Simulation summary

At the PBEsol level, a (100)-oriented monoclinic Pt5Sn surface (C2/m, No. 12) (film thickness 4.2 Å) shows a surface energy of 2.19 J/m2.
At the SCAN+rVV10 level, a (100)-oriented tetragonal K3OBr surface (P4/mbm, No. 127) (film thickness 10.9 Å) shows an ionization energy of 1.73 eV.
According to r²SCAN, a neutral missing P atom in argyrodite Li6PO5Br (52-site supercell) has a mean outward shift of the defect site's first shell of neighbours of -0.119 Å and a largest shift of a host atom of 0.119 Å.
At the r2SCAN+rVV10 level, Cd substituting for Tl (site 1 of 4) in Tl4SiS4 (Cc) (1 in 16) shows a net spin moment of the cell of 1 μB and a largest spin moment on one atom of 0.155 μB.
At the PBEsol level, a (10-10)-oriented trigonal Y3PTe2 surface (P-3m1, No. 164) (film thickness 14.3 Å) shows a calculated band gap of 0.00 eV.
At the PBEsol level, hexagonal BaCeN2 (P63/mmc, No. 194) shows a calculated band gap of 0.54 eV.
At the SevenNet-0 (machine-learned potential) level, a neutral Li interstitial defect in tetragonal CaMg6ZnO8 (P4/mmm, No. 123) (32 atoms per supercell, pure elements as reference) shows a formation energy of 2.58 eV.
At the LDA level, monoclinic ordered WSe1.5Te0.5 (P2/m, No. 10) shows a volume of 21.0 Å³/atom.
According to HSE06, a (010) film of Ca2MnO4 (about 14 Å thick (on the ordered crystal's own axes)) has an electron affinity of 2.80 eV.
At the HSE06 level, a (110)-oriented tetragonal TaAu5 surface (P4/mmm, No. 123) (film thickness 8.2 Å) shows a work function of 4.71 eV.
According to r2SCAN+D3(BJ)-ATM+SOC, the (101) surface of Zr2N2O (I4/mmm) (3.8 Å film) has an ionization energy of 5.31 eV.
At the r²SCAN level, Sr2Ag3ZnAl4 (P-4m2) shows a bulk modulus of 63 GPa.
According to PET-MAD-S 1.6 (machine-learned potential), neutral interstitial Si in tetragonal Y2Ru3RhSi4 (P-4m2, No. 115) (30 atoms per supercell, pure elements as reference) has a formation energy of 2.31 eV.
According to r²SCAN, the (11-20) surface of RbMoTeO6 (P312) (8.0 Å film) has a mean distance to the nearest neighbour of 1.942 Å, a distance between the film's outermost nuclei of 7.943 Å and a shortest distance between two atoms of 1.706 Å.
At the LDA level, a neutral missing Ca atom in trigonal BaCaZn2Ge2 (P-3m1, No. 164) (24-site supercell) shows a density of states within about 0.4 eV of the Fermi level of 0.440 states/eV per atom.
According to mBEEF, a (100)-oriented tetragonal HfNi2Cu surface (I4/mmm, No. 139) (film thickness 7.5 Å) has a density of states within about 0.2 eV of the Fermi level of 0.823 states/eV per atom.
At the SG4 level, Ni substituting for Cu in MgCu2In (P63/mmc) (1 in 12) shows a density of states within about 0.4 eV of the Fermi level of 0.313 states/eV per atom.
According to HSE06+D3, monoclinic CdPSe2S (C2/m, No. 12) has a lattice constant a of 6.360 Å, a lattice constant b of 11.27 Å, a lattice constant c of 7.091 Å, a density of 4.527 g/cm³, a mean distance to the nearest neighbour of 2.231 Å and a β of the conventional cell of 105.7 °.
As measured, ZnTe (F-43m) has an electron affinity of 3.53 eV. According to r2SCAN+SOC, a (100) slab of tetragonal zinc telluride (ZnTe) (P42/mnm, No. 136) (film thickness 18.5 Å) has an electron affinity of 3.51 eV.
At the v2-sregTM level, a (11-20)-oriented hexagonal Ti4C2AsP surface (P-6m2, No. 187) (film thickness 7.8 Å) shows a work function of 4.27 eV.
According to r²SCAN, a (110)-oriented tetragonal Zr2CoNiSb2 surface (I-42d, No. 122) (film thickness 6.4 Å) has a work function of 4.01 eV.
According to WC, a Se dopant on a Sb site in hexagonal Sr3BSbO3 (P63/mmc, No. 194) (substituted fraction x = 1/6) (remark: doubtful: it includes the strain energy of another functional's geometry) has a substitution energy of -0.19 eV.
In the lab, undoped TeI (β, C2/m) shows a band gap of 0.78 eV (single crystal, thermal gap from conductivity, electrical conductivity vs temperature). According to DD-r2SCANH, a neutral missing Te atom (3-fold site) in β-tellurium(I) iodide (C2/m, No. 12) (24-site supercell) has a calculated widest gap near the Fermi level of 1.234 eV and a calculated gap between filled and empty levels of 1.234 eV.
At the mBEEF level, triclinic BiN9 (P-1, No. 2) shows a calculated widest gap near the Fermi level of 2.453 eV and a calculated gap between filled and empty levels of 2.453 eV.
According to r2SCAN+rVV10, a Ba dopant on a Sr site in orthorhombic SrFe2OSe2 (Pmmn, No. 59) (substituted fraction x = 1/4) (remark: not the ground state; doubtful: it includes the strain energy of another functional's geometry) has a substitution energy of -0.01 eV.
According to r²SCAN, GaAl3As3Bi (R3m) has an elastic constant C33 of 131.6 GPa, an elastic constant C44 of 35.04 GPa, a Poisson's ratio (Hill average) of 0.250, a longitudinal speed of sound in a polycrystal of 4.909 km/s, a transverse speed of sound in a polycrystal of 2.835 km/s and an elastic Debye temperature of 320.7 K.
At the r2SCAN+D3(BJ) level, orthorhombic dilithium metasilicate (Li2SiO3) (Cmc21, No. 36) shows a calculated smallest direct gap of 6.408 eV.
According to PBEsol, a (11-20) surface slab of MoRuGe (ca. 8 Å thick, in the ordered crystal's own setting, outermost Ru sites occupied by Pd) has a work function of 4.81 eV.
At the r2SCAN+SOC level, orthorhombic ZnTa2SO5 (Amm2, No. 38) (closely spaced dopants) shows a calculated widest gap near the Fermi level of 1.660 eV and a calculated gap between filled and empty levels of 1.660 eV.
According to r²SCAN, a Ru dopant on a Fe site in monoclinic FeSb4 (C2, No. 5) (substituted fraction x = 1/6) has a lattice constant a of 6.050 Å, a lattice constant b of 12.23 Å, a lattice constant c of 6.593 Å, a mean distance from the doped site to its 6 nearest neighbours of 2.635 Å and a change in volume per atom of 0.991 %.
At the HSE06+D3(BJ) level, a two-dimensional crystal of monoclinic HfTiSe2Te2 (Cm, No. 8) (1-layer slab) shows a work function of 4.92 eV.
According to PBEsol, a (010)-oriented orthorhombic Ca2CdSb2 surface (Pnma, No. 62) (film thickness 4.6 Å) has a calculated smallest direct gap of 0.747 eV.